DFT results

SevenNet-l3i5 (machine-learned potential) gives ZnSiO3 (space group R32, rhombohedral) (biaxial ε_∥ = +2%, (0001) plane) a volume of 9.5 Å³/atom. As measured, unstrained ZnSiO3 (C2/c) has a volume of 11.05 Å³/atom (diffraction). r2SCAN+D3(BJ) gives ordered Ta1.5Nb0.5O5 (space group Pm, monoclinic) a volume of 13.8 Å³/atom. DFT (PBE) predicts that CoAg2Al (space group P3m1, trigonal) has a density of states within about 0.2 eV of the Fermi level of 0.633 states/eV per atom, a mean Fermi velocity of 3.964 10⁵ m/s and a spin polarisation near the Fermi level of -37.03 %. DFT (PBEsol) predicts that ordered Si0.75Sn0.25 (space group Cm, monoclinic) (remark: without LO-TO splitting) has a highest zone-center phonon frequency of 392 cm-1. DFT (PBEsol) gives ZrMoCS (space group P-6m2, hexagonal) (biaxial ε_∥ = -0.5%, (0001) plane) a lattice constant a of 3.331 Å, a lattice constant c of 22.99 Å, a density of 6.951 g/cm³, a mean distance to the nearest neighbour of 2.315 Å, a shortest distance from C to its first shell of neighbours of 2.137 Å and a longest distance from C to its first shell of neighbours of 2.297 Å. DFT (PBEsol) gives alpha-WO3 (space group P4/ncc, tetragonal) a calculated smallest direct gap of 0.508 eV. As measured, WO3 (P21/c) has a smallest direct gap of 3.5 eV (direct optical gap, photoelectrochemical). GFN1-xTB (tight binding) gives W3MoS2Se6 (space group P3m1, trigonal) (remark: doubtful: it relaxed to a cell whose proportions differ from the given one's by over 8%) a calculated smallest direct gap of 0.471 eV. DFT (PBE) predicts that rock salt ZnO (space group Fm-3m, cubic) (biaxial ε_∥ = +3%, (001) plane) has a static dielectric constant of 104.7. When unstrained ZnO (P63mc) is measured, the static permittivity is 9 (300 K, bulk). r2SCAN+D3(BJ) predicts that In3GaSe3S (space group P3m1, trigonal) (+2.25% [1-100]/[0001] shear strain) has an energy relative to the unstrained cell of 0.426 meV/atom and a shear stress of 0.224 GPa. CHGNet 0.3.0 (machine-learned potential) predicts that diamond (C) has a volume of 5.7 Å³/atom. As measured, it has a volume of 5.67 Å³/atom (323 K, diffraction). MS2 predicts that Li2AuGa (space group F-43m, cubic) has a density of states within about 0.2 eV of the Fermi level of 0.289 states/eV per atom and a mean Fermi velocity of 10.63 10⁵ m/s. GFN1-xTB (tight binding) predicts that GeSi13 (space group R3m, rhombohedral) (+2% biaxial strain in (0001), no Poisson relaxation) has a hole mass (harmonic mean over directions) of 0.310 m_e. DFT-LDA gives Ge2Ga2S5 (space group P-3m1) (remark: doubtful: it includes the strain energy of another functional's geometry) a formation energy of -0.52 eV/atom. GFN1-xTB (tight binding) gives TiO2 (space group P3221, trigonal) (biaxial ε_∥ = -1.2%, (11-20) plane) a mean electron effective mass of 1.99 m_e. Experiment gives unstrained TiO2 (anatase, I41/amd) an electron mass of 1 m_e (approximate). SevenNet-0 (machine-learned potential) predicts that Y2TaNbO8 (space group P2) (-3% uniaxial strain along [010]) has an energy relative to the unstrained cell of 4.509 meV/atom and a uniaxial stress, positive in tension of -4.016 GPa. DFT (PBE) predicts that Ba3Sn3SiGe2 (space group R32, rhombohedral) has a density of states within about 0.2 eV of the Fermi level of 0.484 states/eV per atom.